Simulation summary

InP (indium phosphide), at 2 GPa by PBEsol+SOC → calculated band gap 0.7 eV; vs measured: InP (zincblende, F-43m) at ambient pressure: band gap = 1.41 eV (0 K)
wurtzite cadmium selenide [P6₃mc, No. 186], at 2 GPa by bond-order (force field) → volume 27 Å³/atom; vs measured: CdSe (P63mc) at ambient pressure: volume = 28.05 Å³/atom (diffraction)
cubic strontium fluoride [Fm-3m, No. 225], at 5 GPa by DFT-PBE → mean electron mass 0.51 m_e
Zr₂TaC₃ [I4/mmm, No. 139] by DFT-PBEsol → elastic constant C33 595.4 GPa, elastic constant C44 179.2 GPa, Poisson's ratio (Hill average) 0.202, longitudinal speed of sound in a polycrystal 7.648 km/s, transverse speed of sound in a polycrystal 4.674 km/s, elastic Debye temperature 669.8 K
hcp hafnium by PET-OMat-S (machine-learned potential) → volume 22 Å³/atom; vs measured: volume = 22.35 Å³/atom (diffraction)
HfTaC2 [P4/mmm], 1 + 1 superlattice by DFT-PBEsol → elastic Debye temperature 584.3 K
epsilon-dititanium nitride, +2.4% biaxial strain in the (001) plane by AM05 → density of states within about 0.2 eV of the Fermi level 0.484 states/eV per atom
TiPd₂ [I4/mmm, No. 139] by DFT-PBEsol → energy of formation -0.6 eV/atom